| crystal | space group | system | functional | remark | calculated smallest direct gap [eV] | experimental value |
|---|---|---|---|---|---|---|
| vacancy-ordered double perovskite cesium hexaiodotellurate(IV) | - | geometry optimized at the r²SCAN+rVV10 level | G₀W₀@r2SCAN | - | 2.80 | - |
| orthorhombic ZrGeTe4 | Cmc2_1 | geometry optimized at the r²SCAN+rVV10 level | G₀W₀@r2SCAN, plus r2SCAN's shift by spin-orbit coupling | - | 0.79 | - |
| rhombohedral potassium metaborate | R-3c | - | r2SCANh | - | 5.68 | - |
| Cs2Hg3I8 | Cm | - | PBE0 | it relaxed far from the starting structure | 3.52 | - |
| orthorhombic Cs2Ba3(P2O7)2 | P2_12_12_1 | - | vdW-DF-cx | - | 5.07 | - |
| K3B6O10Cl | R3m | on the r2SCAN structure | HSE06 with spin-orbit coupling | - | 6.91 | - |
| montebrasite (LiAl(PO4)(OH)) | - | - | LDA | - | 6.14 | - |
| tetragonal BaC2 | I4/mmm | - | PBE | - | 2.33 | - |
| tetragonal K2Ce(PO4)2 | I4_1/amd | geometry: r2SCAN | HISS | - | 3.83 | K2Ce(PO4)2 (P21/c): band gap 2.46 eV (optical absorption) |
| monoclinic Ba6SbB3S12 | P2_1/c | geometry optimized at the r²SCAN+rVV10 level | r2SCANh | - | 3.42 | - |
| La3CuO2S3 | Pnma | - | HSEsol | - | 1.74 | - |
| bixbyite-type thallium sesquioxide | - | geometry: r2SCAN | HISS | - | 0.92 | band gap 1.4 eV (degenerate n-type) |
| rhombohedral caesium germanium iodide | - | - | HSE06, corrected for spin-orbit coupling | - | 1.37 | band gap 1.6 eV |
| rutile SnO2 | P42/mnm | on the r2SCAN structure | HSE06 | - | 2.84 | band gap 3.6 eV (300 K, optical) |
| monoclinic sodium metathioantimonite | - | - | vdW-DF2 | - | 1.14 | NaSbS2 (alloy, Fm-3m): smallest direct gap 2.0 eV (film, optical absorption) |
| rock-salt BaS | Fm-3m | - | r2SCANh | - | 3.28 | smallest direct gap 3.94 eV (NaCl structure, 2 K, at X) |